{"compound": "ScInN2", "space_group": "P3m1", "system": "-1.5% uniaxial strain along [1-100]", "method": "AM05", "calculated band gap [eV]": 1.46}
{"compound": "Ti8Mo2NiPt", "space_group": "I4/mmm, #139", "system": "biaxially strained by +1.5% in the (100) plane, cell otherwise fixed", "method": "EAM (force field)", "remark": "without LO-TO splitting", "highest phonon wavenumber at q = 0 (without LO–TO splitting) [1/cm]": 278}
{"compound": "BiFeB2O6", "space_group": "R-3", "method": "r2SCAN-L", "remark": "not the ground state", "net spin moment [Bohr magnetons per atom]": 0.50}
{"compound": "Ba2PtH4", "space_group": "I4/mmm, #139", "method": "r2SCAN+SOC", "volume [Å^3/atom]": 17.4}
{"compound": "VZr2S3Se3", "space_group": "P3m1, #156", "method": "rVV10", "volume [Å^3/atom]": 22.9}
{"compound": "Nb2Ni2SiGe", "space_group": "Imma, #74", "method": "MACE-MPA-0 (machine-learned potential)", "volume [Å^3/atom]": 14.2}
{"compound": "FrCs2I3Br6", "space_group": "C2/m, #12", "method": "r2SCAN+D4", "me* [mₑ]": 0.83}
{"compound": "A15 Nb3Ge", "space_group": "Pm-3n", "method": "r2SCAN", "lattice parameter a [angstrom]": 5.147, "mass per unit volume [g/cc]": 8.556, "mean nearest-neighbour (NN) spacing [angstrom]": 2.650, "minimum distance from Nb to its nearest neighbors [angstrom]": 2.574, "longest Nb–X distance (X = first-shell neighbor) [angstrom]": 3.152, "observed": "a = 5.174 Å (A15, neutron irradiated to 3.4e19 n/cm2, disordered, X-ray diffraction), density = 8.47 g/cm³ (β-W type, X-ray density)"}
{"compound": "Hg2Be3S3Te2", "space_group": "R3m, #160", "method": "PBEsol", "remark": "without LO-TO splitting", "highest phonon wavenumber at q = 0 (without LO–TO splitting) [1/cm]": 609}
{"compound": "Pb2ScNbO6", "space_group": "P4/mmm, #123", "method": "MACE-MPA-0 (machine-learned potential)", "enthalpy of formation [eV/atom]": -2.37}
{"compound": "Ta2WAl", "space_group": "Fm-3m, #225", "method": "rev-vdW-DF2", "volume [Å^3/atom]": 16.8}
{"compound": "wurtzite SiC", "system": "uniaxially strained by +2.4% along [1-100]", "method": "r2SCAN", "volume [Å^3/atom]": 10.5, "observed": "unstrained SiC (P63mc): volume = 10.34 Å³/atom (diffraction)"}